formula; symmetry; case; theory; remark; result; experimental value
tungsten vanadium tin sulfide WVSn2S8; C2/m, monoclinic; -; MACE-MPA-0 (machine-learned potential); -; ΔE_f -0.50 eV atom⁻¹; -
zincblende GaAs; F-43m, cubic; +3% shear strain between [110] and [001]; MACE-MPA-0 (machine-learned potential); -; "strain energy 3.039 meV/atom; shear stress 1.372 GPa"; -
NiPdGe2; Pmn21; -; r2SCAN; -; longest Ni–neighbour distance in the first coordination sphere 2.910 Å; -
zincblende ZnS; -; -3.6% biaxial strain in the (001) plane; r2SCAN; -; lowest zone-centre optic mode frequency (negative when imaginary) 282.1 cm⁻¹; -
calcium zirconium lead oxide Ca2ZrPbO6; P4/mmm, tetragonal; -; PET-OMat-S (machine-learned potential); -; lowest zone-centre optic mode frequency (negative when imaginary) -230.5 cm⁻¹; -
In2SeS; Cm; -; PBE+D3(BJ); -; "density 5.106 g/cm3; mean nearest-neighbour (NN) spacing 2.598 Å"; -
gallium indium aluminum nitride Ga6InAlN8; P-42m, tetragonal; +1% biaxial strain in the (001) plane; PET-OMAD-S (machine-learned potential); -; "strain energy 1.644 meV/atom; mean in-plane stress σ_∥ (positive = tensile) 2.181 GPa"; -
GeSi9C2; P3m1, trigonal; +0.75% biaxial strain in the (0001) plane; PET-MAD-S 1.6 (machine-learned potential); -; "strain energy 1.151 meV/atom; mean in-plane stress σ_∥ (positive = tensile) 1.443 GPa"; -
Cd4S2SeTe; R3m, rhombohedral; +2% biaxial strain in the (0001) plane; PBEsol; -; cell volume per atom 28.5 Å³/atom; -
rock-salt CrN; Fm-3m; -; PBEsol; "not the ground state; without LO-TO splitting"; top zone-centre optical mode 287 cm⁻¹; CrN (Fm-3m): highest zone-centre phonon 403 cm⁻¹ (film, 300 K, far-infrared ellipsometry)
willemite-II Si3N4; -; at 4 GPa; PBEsol; -; calculated minimum vertical band gap 4.176 eV; Si3N4 (c (cubic), Fd-3m) at ambient pressure: band gap 4.8 eV
sodium copper sulfide NaCuS; P4/nmm, tetragonal; -; r2SCAN; -; CBM effective mass 0.18 m0; -
Si3C2Ge; I-4m2; -1.5% biaxial strain in the (001) plane; r2SCAN; -; mean density of states in a window of roughly ±0.2 eV centred on E_F 0.186 states/eV per atom; -
marcasite-type RuSb2; -; -; PET-MAD-S 1.6 (machine-learned potential); -; cell volume per atom 21.6 Å³/atom; volume 21.05 Å³/atom (diffraction)
rocksalt SnSb; -; -; PBE; -; "isotropic Poisson ratio (VRH) 0.285; polycrystalline longitudinal sound velocity 3.563 km s⁻¹; shear sound speed (polycrystalline) 1.954 km s⁻¹; Debye temperature from elastic wave velocities 210.0 K"; SnSb (rhombohedral, incommensurately modulated superlattice, R-3m): Debye temperature 208 K (calorimetric, specific heat)
intermetallic IrCu; P-6m2, hexagonal; +0.75% biaxial strain in the (0001) plane; PBE; doubtful; mean in-plane stress σ_∥ (positive = tensile) 3.591 GPa; -